Compound; Symmetry; Functional; Average volume per atom [Å3/atom]; measured
LiGaTe2 (lithium gallium telluride); P3m1; r²SCAN+rVV10; 28.8; -
body-centered cubic barium metal; -; r²SCAN; 65.0; volume 62.50 Å³/atom (5 K, diffraction)
TaNbSb (tantalum niobium antimonide); P4/nmm; r²SCAN; 20.0; -
NaGdZn6Ni12O32; Cm; HSE; 10.0; -
Cs15NaCa16I16Br32; Fmm2; r²SCAN0; 39.3; -
L12 Pd3Au; Pm-3m; r²SCAN; 15.6; -
FeCoSb; F-43m; r²SCAN; 16.1; -
CaTh2N3 (calcium thorium nitride); P-3m1; r²SCAN+rVV10; 16.8; -
GdHf6NbO16 (gadolinium hafnium niobium oxide); P1; r²SCAN; 11.5; -
Na2Sr2CaSnO6; Fddd; r²SCAN; 14.0; -
MgNiSi; P63mc; r²SCAN; 13.9; -
IrPd3Sb4; P-3m1; r²SCAN; 20.4; -
Zr2SnIrTe2 (zirconium tin iridium telluride); P-4m2; r²SCAN; 22.7; -
TaKTeO6; Imma; HSE; 14.9; -
Fe3Pd; P4/nmm; r²SCAN; 12.8; Fe3Pd (Pm-3m): volume 13.91 Å³/atom (diffraction)
K12PbTi11S30 (potassium lead titanium sulfide); P1; r²SCANh; 24.6; -
Ba4As2Te; Pnma; r²SCAN+rVV10; 39.9; -
Y-Ir-Al compound Y2Ir3Al9; Cmcm; r²SCAN; 16.6; -
La2Ni2S; R-3m; GGA-PBEsol; 21.2; -
Na4KCs2SbTe2; I4/mmm; HSE06+D3; 32.8; -
Rb6Ta5V5O28 (rubidium tantalum vanadium oxide); Cm; r²SCAN; 14.1; -
Pd8InB; R-3; r²SCAN; 14.7; -
Cs2Rh3Se4 (cesium rhodium selenide); Fmmm; r²SCAN; 28.6; -
Ca3AlP3; Pnma; r²SCAN; 22.7; -
Th-Mn-Pt compound ThMn6Pt21; R-3; r²SCAN; 15.6; -
NaBiSe2 (sodium bismuth selenide); I4_1/amd; r²SCAN+rVV10; 25.9; -
CdAl4O7 (cadmium aluminum oxide); C2/c; r²SCAN; 12.2; -
Bi3InSe6 (bismuth indium selenide); R3m; HSE06+D3; 26.4; -
ThVB2 (thorium vanadium boride); Pnma; r²SCAN; 14.1; -
MoO3 (molybdic oxide); P4bm; r²SCAN+U; 14.6; MoO3 (Pnma): volume 12.68 Å³/atom (293 K, diffraction)
BaPbAl4O8 (barium lead aluminum oxide); Pmn2_1; r²SCAN; 14.5; -
SrPtO3 (strontium platinum oxide); R-3; r²SCAN; 14.1; -